Calculated properties

Q: What does PET-MAD-S 1.6 (machine-learned potential) give for GaB3N4 (Pm)?
A: The formation energy is -0.9 eV/atom.

Task: estimate the rMS-RPBEl result for CGaW2 (No. 160).
Answer: calculated band gap 0.0 eV

Q: What does GGA-PBEsol give for CuInNi2Sb (No. 156)?
A: The density of states within about 0.2 eV of the Fermi level is 0.361 states/eV per atom, the shear modulus (Hill average) is 52.64 GPa, the Young's modulus (Hill average) is 139.2 GPa, the elastic constant C11 is 213.6 GPa, the elastic constant C12 is 125.2 GPa and the elastic constant C13 is 72.49 GPa.

Q: What does HSE12 give for Gd2BiO2 (I4/mmm) (+1% uniaxial strain along [001])?
A: The magnetic moment is 2.8 μB/atom.

Task: estimate the GW (G0W0 from HSE06) result for Al3InP2Sb2 (No. 8).
Answer: calculated band gap 1.4 eV

Task: estimate the r2SCAN+D3(BJ)-ATM result for Ba3O9Sn2Ti (No. 164).
Answer: volume 14 Å³/atom

Q: What does r2SCAN+rVV10 give for OSn (No. 29)?
A: The volume is 19 Å³/atom.
In the lab, OSn (P4/nmm) shows a volume of 17.46 Å³/atom (diffraction).

Task: estimate the GGA-PBEsol result for Al4As6GaIn (No. 156).
Answer: calculated band gap 0.5 eV